When ZnPd2Ag (Fm-3m) is calculated with optB88-vdW, the volume is 15 Å³ per atom.
When CuAg8 (C2/m) is calculated with PBEsol, the density of states within about 0.2 eV of the Fermi level is 0.247 states/eV per atom.
When PtWTe4 (P2/m) is calculated with LDA, the calculated band gap is 0.0 eV.
When AuIr2Zr (P4/mmm) (uniaxial strain ε = +1% along [001]) is calculated with r²SCAN, the mean transverse strain is -0.339 %.
When Cs2Ca2PAs (P4mm) is calculated with HSE06, the calculated smallest direct gap is 2.491 eV, the shear modulus (Hill average) is 12.13 GPa, the Young's modulus (Hill average) is 30.79 GPa, the elastic constant C11 is 48.85 GPa, the elastic constant C12 is 7.08 GPa and the elastic constant C13 is 14.22 GPa.
Experimentally, unstrained CS14 (R-3m) has a volume of 25.30 Å³/atom (diffraction). When CS14 (R-3m) (+1.5% biaxial strain in the (0001) plane) is calculated with r²SCAN+D3(BJ), the volume is 26 Å³ per atom.
Experimentally, unstrained Fe2O3 (α, corundum, R-3c) has an ordered moment of 5 μB (for Fe, approximate, neutron diffraction). We ran r²SCAN on Rh2O3(II)-type Fe2O3 (Pbcn) (-2.25% biaxial strain in the (100) plane) and found that its largest spin moment on one atom is 4.176 μB and its mean in-plane stress, positive in tension is -6.751 GPa.
When Hg6S2SeTe3 (Pmmm) is calculated with PET-OMAD-S (machine-learned potential), the formation energy is 0.0 eV per atom.